Computed values

crystal	symmetry	case	functional	result	measured
WP	P-6m2	at 2.5 GPa	PET-OMat-S (machine-learned potential)	cell volume per atom 14.4 Å³ per atom	WP (Pnma) at ambient pressure: volume 14.39 Å³/atom (diffraction)
monoclinic HfWTi2O8 (hafnium tungsten titanium oxide)	Cm	-	MACE-MPA-0 (machine-learned potential)	bulk modulus B 145 GPa	-
monoclinic Mg3Cd4SeTe6	Cm	under biaxial strain of -2% in the (001) plane	PBEsol	calculated energy gap 1.18 eV	-
tetragonal Zr2GeSiO8	I-4	-	PBE	cell volume per atom 10.4 Å³ per atom	-